{"formula": "BaO3Zr", "sg": "Imma", "case": "Bi dopant on a Zr site, 1/8 substitution", "xc": "GGA-PBEsol", "a [Å]": 5.931, "cell length b [Å]": 8.379, "c-axis lattice parameter [Å]": 5.953, "average distance from the impurity site to the 6 nearest atoms [Å]": 2.194, "ΔV_atom/V_atom [%]": 1.478}
{"formula": "KScSeTe", "sg": "R3m", "case": "neutral Te-site vacancy, 28-atom host supercell, chemical potentials taken from the elemental phases", "xc": "GGA-PBEsol", "remark": "doubtful", "formation energy E_f [eV]": 3.20}
{"formula": "Cd2HgTe3", "sg": "Cmc21", "xc": "HSE12s", "calculated lowest direct bandgap [eV]": 1.084}
{"formula": "MoPdTi2", "sg": "Fm-3m", "case": "(110) slab, 8.8 Å thick", "xc": "HSE06", "electron work function [eV]": 4.43}
{"formula": "Cu2Pd2Sn", "sg": "C2/m", "case": "(100) slab, 12.6 Å thick", "xc": "r2SCAN+SOC", "electron work function [eV]": 4.48}
{"formula": "VMoGe4", "sg": "Cmmm", "xc": "MS2", "remark": "doubtful: it includes the strain energy of another functional's geometry", "ΔH_mix relative to MoGe2 (I4/mmm) and VGe2 (I4/mmm) [meV/atom]": -0.075}
{"formula": "Br6NaRb2Sc", "sg": "I4/m", "case": "neutral interstitial Br, 30-atom host supercell, chemical potentials taken from the elemental phases", "xc": "r2SCAN+rVV10", "remark": "doubtful: it includes the strain energy of another functional's geometry", "formation energy E_f [eV]": 0.86}
{"formula": "CdPb3SeTe3", "sg": "Amm2", "xc": "EV93", "electron effective mass [m0]": 0.22}
{"formula": "Hf3ZrS2Se6", "case": "neutral Hf vacancy (site 3 of 3) in a sheet, 36-atom cell, from the pure elements", "xc": "GGA-PBEsol", "formation energy E_f [eV]": 5.99}
{"formula": "ordered YIn0.2Al0.8", "sg": "P4/mmm", "xc": "GGA-PBEsol", "formation energy from the elements [eV per atom]": -0.46}
{"formula": "Ba3Sr3AgZn2", "sg": "P31m", "case": "neutral B interstitial, 27-atom cell", "xc": "r²SCAN", "D(E) averaged from about 0.4 eV below to about 0.4 eV above EF [states/eV per atom]": 1.052}
{"formula": "Ir2PdZn4", "sg": "I4/mmm", "xc": "HSE06", "D(E) averaged from about 0.4 eV below to about 0.4 eV above EF [states/eV per atom]": 0.160}
{"formula": "Sc2S3", "sg": "Fddd", "case": "Y substituting for Sc (site 1 of 2), 1 in 16", "xc": "r²SCAN", "a [Å]": 7.432, "cell length b [Å]": 10.45, "c-axis lattice parameter [Å]": 22.27, "average distance from the impurity site to the 6 nearest atoms [Å]": 2.690, "ΔV_atom/V_atom [%]": 1.277}
{"formula": "Al8N7P", "sg": "Cm", "case": "neutral N-site vacancy (site 6 of 7), 32 atoms/cell", "xc": "r2SCAN+D4", "calculated E_gap (HOMO-LUMO) [eV]": 0.125}
{"formula": "C2CaMnO6", "sg": "R-3", "xc": "BEEF-vdW", "largest single-site spin moment (m_max) [μB]": 4.540}
{"formula": "AsRb3S4", "sg": "I-43m", "xc": "HSE06", "V/N [Å³/atom]": 32.6}
{"formula": "Ba3Bi2In2Sb2", "sg": "Cm", "xc": "r²SCAN", "D(E) averaged from about 0.4 eV below to about 0.4 eV above EF [states/eV per atom]": 0.193, "ΔH_mix relative to Ba3In2Bi4 (C2/m) and Ba3In2Sb4 (C2/m) [meV/atom]": 2.287}
{"formula": "Na5H4F", "sg": "C2/m", "xc": "WC", "calculated lowest direct bandgap [eV]": 4.384}
{"formula": "Ni2PtRh", "sg": "I-4m2", "case": "(100) slab, 3.6 Å thick", "xc": "PBEsol+SOC", "magnetization M [μB/atom]": 0.69}
{"formula": "Cu2Sb2Se5", "case": "neutral Se on the Cu site in a sheet, 36-atom host supercell, chemical potentials taken from the elemental phases", "xc": "vdW-DF", "remark": "doubtful: it includes the strain energy of another functional's geometry", "formation energy E_f [eV]": 0.54}
{"formula": "LaPt4", "sg": "I4/mmm", "xc": "GGA-PBEsol", "density [g/cc]": 16.39, "mean NN distance [Å]": 2.630, "a [Å]": 6.413, "c-axis lattice parameter [Å]": 4.529, "average bond length from Pt to its 9 closest atoms [Å]": 2.838}
{"formula": "ordered Ba0.2Sr0.8O", "sg": "C2/m", "xc": "GGA-PBEsol", "hole conductivity effective mass (directional harmonic mean) [m0]": 1.412, "shear modulus (VRH average) [GPa]": 52.96, "polycrystalline Young's modulus (Hill) [GPa]": 132.5, "VRH Poisson's ratio": 0.251, "longitudinal wave speed cL in a polycrystal [km/s]": 5.450}
{"formula": "BaNb4O6", "sg": "P4/mmm", "expt.": "a = 4.182, c = 8.213 Å (X-ray diffraction)", "xc": "r²SCAN", "a [Å]": 4.192, "c-axis lattice parameter [Å]": 8.215}
{"formula": "NiRuSi2Sr", "sg": "I-4m2", "case": "(100) slab, 6.0 Å thick", "xc": "MACE-MPA-0 (machine-learned potential)", "γ_surf [J m⁻²]": 1.34}
{"formula": "GaInS2Se", "sg": "Cm", "case": "(010) slab, 7.6 Å thick", "xc": "r²SCAN", "VBM depth below vacuum [eV]": 6.47}
{"formula": "RbSbSr", "sg": "P4/nmm", "xc": "HSE06", "V/N [Å³/atom]": 46.2}
{"formula": "CoNi4", "sg": "C2/m", "case": "(100) surface, 10.6 Å film", "xc": "GGA-PBEsol", "mean NN distance [Å]": 2.402, "extent of the slab's atomic coordinates along the surface normal [Å]": 9.678, "shortest interatomic distance [Å]": 2.370}
{"formula": "AsClSe", "sg": "P3m1", "case": "two-dimensional crystal, 3 monolayers", "xc": "rev-vdW-DF2", "energy of cleavage [J m⁻²]": 0.43}
{"formula": "Al6Co2Ni3Rh", "sg": "Amm2", "case": "Ga dopant on a Co site (site 2 of 2), 1/4 substitution", "xc": "r²SCAN", "a [Å]": 2.927, "cell length b [Å]": 5.815, "c-axis lattice parameter [Å]": 17.29, "average distance from the impurity site to the 8 nearest atoms [Å]": 2.585, "ΔV_atom/V_atom [%]": 3.391}
{"formula": "Cu2LaP2", "sg": "I4/mmm", "case": "(100) slab, 5.8 Å thick", "xc": "HSE06", "remark": "doubtful: it includes the strain energy of another functional's geometry", "γ_surf [J m⁻²]": 1.42}
{"formula": "Cs2K2Zn4Sb3P", "sg": "Cm", "xc": "AM05", "remark": "doubtful: it includes the strain energy of another functional's geometry", "ΔH_mix relative to CsKZn2Sb2 (P-3m1) and CsKZn2P2 (P-3m1) [meV/atom]": 25.09}
{"formula": "SbTeU", "sg": "P4/nmm", "expt.": "ordered moment = 1.93 μB (tetragonal P4/nmm, single crystal, for U, magnetization)", "xc": "LDA", "D(E) averaged from about 0.4 eV below to about 0.4 eV above EF [states/eV per atom]": 2.325, "degree of spin polarisation around EF [%]": 84.00, "largest single-site spin moment (m_max) [μB]": 2.319}